MnPt in Pm-3m, #221 | AM05 (remark: not the ground state) | calculated energy gap: 0.00 eV; vs experimental value: MnPt (P4/mmm): band gap 0 eV (metallic, no gap)
Ga2InN3 in Imm2, #44 | DFT-r2SCAN | atomic volume: 12.7 A^3/atom
gallium(III) nitride (GaN), ε_biax = +2% in the (10-10) plane | DFT-r2SCAN | min. optical phonon freq. at Γ (imag. as negative): 141.5 cm⁻¹ | direction-averaged optical dielectric constant: 5.582 | directionally averaged long-wavelength refractive index: 2.362; vs experimental value: unstrained GaN (wurtzite, P63mc): electronic permittivity 5.35 (high-frequency), refractive index 2.4 (at 555 nm, 300 K)
BiIn3S2Te4 in R3m | rVV10 | ΔHf: -0.29 eV per atom
ScAlN2 in R-3m | DFT-r2SCAN | calculated energy gap: 0.88 eV
InPdSr in P-6m2, #187 | DFT-r2SCAN | ρ0λ within the basal plane: 11.80 10⁻¹⁶ Ω m² | out-of-plane (c-axis) ρλ product: 14.93 10⁻¹⁶ Ω m²
V6Mo3ZnW2 in Immm | DFT-PBEsol | calculated energy gap: 0.00 eV
platinum (Pt), +1% [001] uniaxial strain | DFT-r2SCAN | basal-plane ρe-ph at 300 K: 10.25 uOhm cm | phonon resistivity ρph parallel to c at T = 300 K: 10.10 uOhm cm | λe-ph: 0.686 | electronic mean free path at T = 300 K: 5.058 nm; vs experimental value: unstrained Pt (Fm-3m): resistivity 9.81 μΩ cm (bulk), electron–phonon coupling constant 0.6 (empirical, from tunnelling, Tc and specific heat); unstrained Pt (fcc, Fm-3m): resistivity 9.83 μΩ cm (273 K)